Mn$_{3}$Ga (Fm$\bar{3}$m, no. 225) | HISS | lowest optical phonon at the zone centre (negative if imaginary) 135.0 cm⁻¹
NbIr$_{3}$ (R$\bar{3}$m, no. 166) | r2SCAN meta-GGA | volume 14.9 Å³ per atom [experiment: NbIr3 (Pm-3m): volume 14.72 Å³/atom (diffraction)]
CuNiO$_{2}$ (Pmmm, no. 47) | RPA@r2SCAN (remark: doubtful: it includes the strain energy of another functional's geometry) | energy of formation -0.82 eV per atom
Nb$_{4}$CN$_{3}$ (Pm, no. 6) | DFT (PBEsol) | bulk modulus 281 GPa
Li$_{2}$SrSnTe$_{3}$Se (Cm, no. 8) | HSE06 hybrid DFT | calculated band gap 1.46 eV
SrCaTe2 (P4/mmm) | optB88-vdW | volume 35.1 Å³ per atom
SrAg$_{6}$F$_{8}$ (R$\bar{3}$, no. 148) | DFT (PBEsol) | hole mass (harmonic mean over directions) 4.192 m_e | shear modulus (Hill average) 10.70 GPa | Young's modulus (Hill average) 30.30 GPa | elastic constant C11 69.74 GPa | elastic constant C12 47.50 GPa
In$_{5}$As$_{2}$Sb$_{3}$ (Imm2, no. 44), under biaxial strain of -4.5% in the (001) plane, other dimensions fixed | r2SCAN meta-GGA (remark: without LO-TO splitting) | top optical phonon 238 cm⁻¹
MgCuAs (P4/nmm, no. 129) | r2SCAN meta-GGA (remark: doubtful: the gap is so narrow that the bands may be crossed or inverted) | calculated band gap 0.12 eV
LaYNiCu (Amm2, no. 38) | r2SCAN meta-GGA | energy of formation -0.26 eV per atom
ZrPtSi (F$\bar{4}$3m, no. 216) | HSEsol | calculated smallest direct gap 2.481 eV
ScAlN$_{2}$ (Pmn2$_{1}$, no. 31) | PET-OMAD-S (machine-learned potential) | mean lattice thermal conductivity at 300 K 52.17 W/(m K) | mean lattice thermal conductivity at 300 K with a single isotope of each element 52.20 W/(m K)
TiCu$_{2}$Al (P4/mmm, no. 123) | DFT-LDA | calculated band gap 0.00 eV
Al$_{3}$GaSb$_{2}$Bi$_{2}$ (Fmm2, no. 42), -3% [010] uniaxial strain, lateral dimensions fixed | HSE06 hybrid DFT | lowest optical phonon at the zone centre (negative if imaginary) 51.39 cm⁻¹
Au$_{2}$P$_{2}$SeS$_{3}$ (Cm, no. 8) | optB88-vdW | volume 23.2 Å³ per atom
Mo$_{3}$WO$_{12}$ (Cm, no. 8), P = 4 GPa | r2SCAN meta-GGA | lattice constant a 10.63 Å | lattice constant b 10.62 Å | lattice constant c 3.885 Å | density 5.030 g/cm³ | mean distance to the nearest neighbour 1.754 Å | shortest distance from Mo to its first shell of neighbours 1.723 Å